1. Sr2TiPbO6 (#225): SevenNet-0 (machine-learned potential) (remark: without LO-TO splitting) highest-frequency Γ mode without LO–TO splitting 772 cm^-1
2. MoAs (I41md): GGA-PBEsol (remark: without LO-TO splitting) highest-frequency Γ mode without LO–TO splitting 294 cm^-1
3. LiCa3MgB3N6 (#166), +3.6% biaxial strain in the (0001) plane: r²SCAN (remark: without LO-TO splitting) highest-frequency Γ mode without LO–TO splitting 1748 cm^-1
4. Sc4InAlN6 (#12), -1% uniaxial strain along [001]: GGA-PBE (remark: without LO-TO splitting) highest-frequency Γ mode without LO–TO splitting 669 cm^-1
5. K3SI (#146): PBE+D3(BJ) (remark: without LO-TO splitting) highest-frequency Γ mode without LO–TO splitting 238 cm^-1
6. ScInO3 (R3c), +1% biaxial strain in the (10-10) plane: MACE-MPA-0 (machine-learned potential) (remark: without LO-TO splitting) highest-frequency Γ mode without LO–TO splitting 597 cm^-1
7. hexagonal-diamond germanium, +1% uniaxial strain along [11-20], other dimensions held: PET-MAD-S 1.6 (machine-learned potential) (remark: without LO-TO splitting) highest-frequency Γ mode without LO–TO splitting 288 cm^-1 [lab value: unstrained Ge (4-layer polytype, P63/mmc): highest zone-centre phonon = 299 cm⁻¹ (powder, Raman)]
8. magnesium silicon phosphide (#156): GGA-PBE (remark: without LO-TO splitting) highest-frequency Γ mode without LO–TO splitting 534 cm^-1
9. cesium hexafluoroantimonate (#148): PET-OMAD-S (machine-learned potential) (remark: without LO-TO splitting) highest-frequency Γ mode without LO–TO splitting 610 cm^-1
10. Li2TaSbO6 (#146): GGA-PBEsol (remark: without LO-TO splitting) highest-frequency Γ mode without LO–TO splitting 824 cm^-1
11. rhenium (#194), +2% uniaxial strain along [0001]: EAM (force field) (remark: without LO-TO splitting) highest-frequency Γ mode without LO–TO splitting 237 cm^-1
12. yttria (#167): GGA-PBE (remark: without LO-TO splitting) highest-frequency Γ mode without LO–TO splitting 565 cm^-1 [lab value: Y2O3 (Ia-3): highest zone-centre phonon = 592 cm⁻¹ (powder, Raman)]
13. rock-salt BaSe (Fm-3m), at 1.5 GPa: r²SCAN (remark: without LO-TO splitting) highest-frequency Γ mode without LO–TO splitting 116 cm^-1 [lab value: BaSe (Fm-3m) at ambient pressure: highest zone-centre phonon = 100 cm⁻¹ (infrared reflection TO mode)]
14. carbon (#63): GFN1-xTB (tight binding) (remark: without LO-TO splitting) highest-frequency Γ mode without LO–TO splitting 1379 cm^-1 [lab value: C (diamond, Fd-3m): highest zone-centre phonon = 1332.3 cm⁻¹ (Raman)]
15. BaPbPI (#25), on the lattice of BaPbAsI: AM05 (remark: without LO-TO splitting) highest-frequency Γ mode without LO–TO splitting 240 cm^-1
16. ordered MgGe0.5Sn0.5O3 (#9): SevenNet-l3i5+D3(BJ) (machine-learned potential) (remark: without LO-TO splitting) highest-frequency Γ mode without LO–TO splitting 823 cm^-1
17. Sn3SSeTe (#156): PET-MAD-S 1.6 (machine-learned potential) (remark: without LO-TO splitting) highest-frequency Γ mode without LO–TO splitting 184 cm^-1
18. zinc-blende InSb (F-43m), +2% uniaxial strain along [001], other dimensions held: PBE+D3(BJ) (remark: without LO-TO splitting) highest-frequency Γ mode without LO–TO splitting 169 cm^-1 [lab value: unstrained InSb (zinc blende, F-43m): highest zone-centre phonon = 180 cm⁻¹ (Raman spectroscopy)]
19. wurtzite aluminum arsenide: GFN1-xTB (tight binding) (remark: without LO-TO splitting) highest-frequency Γ mode without LO–TO splitting 343 cm^-1 [lab value: AlAs (zinc blende, F-43m): highest zone-centre phonon = 363 cm⁻¹ (Raman)]
20. B1 zirconium nitride: TPSS (remark: without LO-TO splitting) highest-frequency Γ mode without LO–TO splitting 497 cm^-1
21. rutile (titanium dioxide), +2.25% biaxial strain in the (001) plane: MACE-MPA-0 (machine-learned potential) (remark: without LO-TO splitting) highest-frequency Γ mode without LO–TO splitting 719 cm^-1 [lab value: unstrained TiO2 (P42/mnm): highest zone-centre phonon = 828 cm⁻¹ (300 K, polarised Raman)]
22. CO2 (P6222): r²SCAN (remark: without LO-TO splitting) highest-frequency Γ mode without LO–TO splitting 1261 cm^-1 [lab value: CO2 (alpha-CO2 (cubic), Pa-3): highest zone-centre phonon = 2344 cm⁻¹ (film, 65 K, infrared transmission spectroscopy)]
23. silicon-XII, -1% biaxial strain in the (0001) plane: SCC-DFTB (tight binding) (remark: without LO-TO splitting) highest-frequency Γ mode without LO–TO splitting 492 cm^-1 [lab value: unstrained Si (diamond, Fd-3m): highest zone-centre phonon = 519.5 cm⁻¹ (Raman)]
24. SbNi2AlO6 (R3): PET-OMat-S (machine-learned potential) (remark: without LO-TO splitting) highest-frequency Γ mode without LO–TO splitting 694 cm^-1